Computed values

| Compound | Symmetry | Case | observed | Theory | Cell volume per atom [A^3/atom] |
|---|---|---|---|---|---|
| ordered PbBe₂S₁.₅Se₁.₅ | P3m1, #156 | - | - | PBEsol | 20.6 |
| Ga₆PAs₃Sb₂ | P3m1, #156 | - | - | GAM | 26.4 |
| Li₆TePo₂ | Immm, #71 | - | - | r²SCAN | 24.4 |
| B₅N₂P₂As | I-4m2, #119 | under 7.5 GPa | - | r²SCAN | 9.3 |
| BaAg₂As₂ | P4/mmm, #123 | - | BaAg2As2 (I4/mmm): volume = 23.02 Å³/atom (295 K, diffraction) | PBEsol | 22.7 |
| Na₃YP₂O₈ | C2/m, #12 | - | - | r²SCAN | 12.4 |
| Rb₂Ba₂BiSb | P-4m2, #115 | - | - | PET-MAD-S 1.6 (machine-learned potential) | 50.2 |
| Pb₂Ge₃ | Imma, #74 | - | - | r²SCAN | 30.0 |
| ordered Ba₀.₅Sr₀.₅Zn | P4/mmm, #123 | - | - | rMS-RPBEl | 33.3 |
| MoV4 | P-1 | - | - | HSE12s | 13.5 |
| NaTlCdS₂ | C2/m, #12 | - | - | LDA | 24.0 |
| Sn₃Si₂Ge | Imm2, #44 | - | - | HSE06 | 27.5 |